First-principles data

Li2CuCoO4 [P2/m] (no spin) was studied in r²SCAN+U, where its formation energy equals -1.45 eV per atom.
Within r²SCAN, LaGeH [Cmcm, no. 63] is found to have a formation energy of -0.90 eV per atom.
Within r²SCAN+rVV10, Ca3Sn4Te7 [R3] is found to have a formation energy of -0.95 eV per atom.
LiBH4 [F-43m, no. 216] was studied in r²SCAN, where its formation energy equals -0.31 eV per atom. In experiments on LiBH4 (Pnma), the formation enthalpy is -190.8 kJ/mol (298 K).
Rb4V2O7 [P-3m1] was studied in r²SCAN, where its formation energy equals -2.39 eV per atom.
InGaSe2 [R3m] was studied in r²SCAN+rVV10, where its formation energy equals -0.64 eV per atom.
Within r²SCAN+rVV10, TaGe2 [Fddd, no. 70] is found to have a formation energy of -0.03 eV per atom.
CaGeO3 wollastonite [P-1, no. 2] was studied in r²SCAN, where its formation energy equals -2.52 eV per atom. Experiment gives CaGeO3 (P-1) a formation enthalpy of -1280 kJ/mol, or -2.66 eV/atom (298 K, thermochemical tables).